Calculated properties

Calculations on GeSiCSn (#9) with HSE yield a calculated bandgap energy of 0.47 eV. With HISS, we obtain for Lu$_{2}$BiAsO$_{8}$ (#5) (lattice fixed to that of Lu$_{2}$BiSbO$_{8}$) a calculated bandgap energy of 3.69 eV. Experiment gives Cu2InGaTe4 (alloy, I-42d) a band gap of 1.27 eV (film, optical absorption). With r²SCAN+SOC, we obtain for copper indium gallium telluride (Cu$_{2}$InGaTe$_{4}$) (#82) (P = 8 GPa) a calculated bandgap energy of 0.82 eV. Calculations on strontium metavanadate (#12) (biaxially strained by +2.4% in the (010) plane) with HSE yield a calculated bandgap energy of 4.24 eV. With GGA-PBEsol, we obtain for InGa4AlP6 (P3m1) a calculated bandgap energy of 1.21 eV. With HISS, we obtain for RbBrF (#139) a calculated bandgap energy of 4.37 eV. With GW (G0W0 from PBEsol), we obtain for barium calcium sulfide (BaCa$_{2}$S$_{3}$) (#71) a calculated bandgap energy of 3.22 eV. In the lab, Ba5Ta4O15 (P-3m1) shows a band gap of 4.06 eV (undoped). With HSEsol, we obtain for hexagonal perovskite Ba$_{5}$Ta$_{4}$O$_{15}$ (biaxially strained by +3% in the (0001) plane) a calculated bandgap energy of 4.24 eV. Calculations on indium telluride (In$_{2}$Te) (#166) (P = 6 GPa) with HSE yield a calculated bandgap energy of 0.00 eV. With MS1, we obtain for titanium tantalum aluminum carbide (Ti$_{2}$TaAlC$_{2}$) (#186) a calculated bandgap energy of 0.00 eV. With LDA, we obtain for In$_{4}$Ga$_{2}$As$_{3}$Sb$_{3}$ (#156) (-0.5% axial strain in the [1$\bar{1}$00] direction) a calculated bandgap energy of 0.00 eV. Calculations on H$_{4}$NF (#215) (shear strain of +1.5% between the [110] and [001] directions) with SCAN0 yield a calculated bandgap energy of 10.17 eV. With HISS, we obtain for the Ir-Pt-Al compound IrPtAl$_{4}$ (#12) a calculated bandgap energy of 0.00 eV. Measurements on KYS2 (R-3m) find a band gap of 4.01 eV (doped, band edge in photoluminescence excitation). With HSE, we obtain for potassium yttrium sulfide (KYS$_{2}$) (#166) a calculated bandgap energy of 3.33 eV. With HSE, we obtain for BaCoS$_{2}$O$_{8}$ (#12) a calculated bandgap energy of 4.85 eV. Calculations on zinc silicon nitride (#160) (P = 5 GPa) with PBE0 yield a calculated bandgap energy of 2.94 eV. Experimentally, LiVO3 (C2/c) has a band gap of 3.1 eV (powder, 295 K, diffuse reflectance). Calculations on LiVO3 (Cm) with HSE yield a calculated bandgap energy of 4.27 eV. Calculations on Ti2MoPt (P4/mmm) with HISS yield a calculated bandgap energy of 0.00 eV. Calculations on magnesium yttrium telluride (MgY$_{2}$Te$_{4}$) (#166) with r²SCAN+rVV10+SOC yield a calculated bandgap energy of 1.33 eV. With HSE, we obtain for ordered Ga$_{0.5}$Al$_{0.5}$Sb (#10) a calculated bandgap energy of 0.43 eV. When Ta2O5 (Amm2) is measured, the band gap is 4.0 eV (powder, diffuse reflectance). Calculations on tantalum(V) oxide (#59) with PBE0 yield a calculated bandgap energy of 4.52 eV. Experimentally, InP (F-43m) has a band gap of 1.35 eV (300 K). With AK13, we obtain for indium(III) phosphide (#136) a calculated bandgap energy of 1.81 eV. With HSE, we obtain for rubidium zinc lutetium bromide (RbZnLuBr$_{6}$) (#149) a calculated bandgap energy of 4.62 eV. Calculations on the Zr-Ga compound ZrGa (#123) with r²SCAN yield a calculated bandgap energy of 0.00 eV.